DFT results

Calculations on Ga2SiS5 in P4_2/m with r2SCAN+rVV10 yield a volume of 21.6 Å³/atom.
Calculations on Pt2TiSiS6 in Pm with r2SCAN+rVV10 yield a volume of 21.0 Å³/atom.
Calculations on α-Zn3(PO4)2 with r2SCAN meta-GGA yield a volume of 12.8 Å³/atom. In experiments on it, the volume is 12.80 Å³/atom (diffraction).
Calculations on Co2PtS3 in P-3m1 with r2SCAN+rVV10 yield a volume of 15.3 Å³/atom.
Calculations on CaNiMoO4(O2) in P-1 with r2SCAN+U yield a volume of 11.8 Å³/atom.
Calculations on SrCaAgF5 in Pnma with r2SCAN meta-GGA yield a volume of 14.3 Å³/atom.
Calculations on Lu3ScV4Ge4 in P4mm with r2SCAN meta-GGA yield a volume of 18.9 Å³/atom.
Calculations on CuAlSn2O6 in C2/m with r2SCAN+rVV10 yield a volume of 11.3 Å³/atom.
Calculations on Ag3GaI6 in C2 with r2SCAN meta-GGA yield a volume of 38.4 Å³/atom.
With r2SCAN+U, we obtain for Er6Mn5O18 in P2_1/c a volume of 10.9 Å³/atom.
Calculations on Ta3Al3Bi4 in Cm with r2SCAN+rVV10 yield a volume of 24.1 Å³/atom.
Calculations on Mg2Ta2O5 in P-1 with r2SCAN meta-GGA yield a volume of 11.2 Å³/atom.
Calculations on Mo3C2 in Pmn21 (no spin) with r2SCAN meta-GGA yield a volume of 11.7 Å³/atom.
Calculations on MnFe11B6 in Fmm2 with r2SCAN meta-GGA yield a volume of 9.2 Å³/atom.
With r2SCAN meta-GGA, we obtain for Cs2AgO(NO3) in P1 (no spin) a volume of 21.6 Å³/atom.
Calculations on GaHf3N5 in Pm with r2SCAN meta-GGA yield a volume of 12.8 Å³/atom.
With r2SCAN meta-GGA, we obtain for Zr4PtGa3 in Amm2 a volume of 19.2 Å³/atom.
Calculations on Mg2ZrV2O6 in Pnma with r2SCAN+U yield a volume of 10.8 Å³/atom.
Calculations on ZrMnFe in P-4m2 with r2SCAN meta-GGA yield a volume of 15.4 Å³/atom.
Calculations on Rh2VIn in Fm-3m with r2SCAN meta-GGA yield a volume of 15.3 Å³/atom.
With r2SCAN meta-GGA, we obtain for cubic perovskite SrSiO3 a volume of 9.8 Å³/atom. In the lab, SrSiO3 (C2/c) shows a volume of 14.87 Å³/atom (293 K, diffraction).
With r2SCAN meta-GGA, we obtain for MgZnS2 in I-42d a volume of 21.1 Å³/atom.
With r2SCAN meta-GGA, we obtain for Cs2SrTe2 in Ibam a volume of 54.4 Å³/atom.
With r2SCAN meta-GGA, we obtain for Ba2Al2Se5 in C2/c a volume of 31.0 Å³/atom.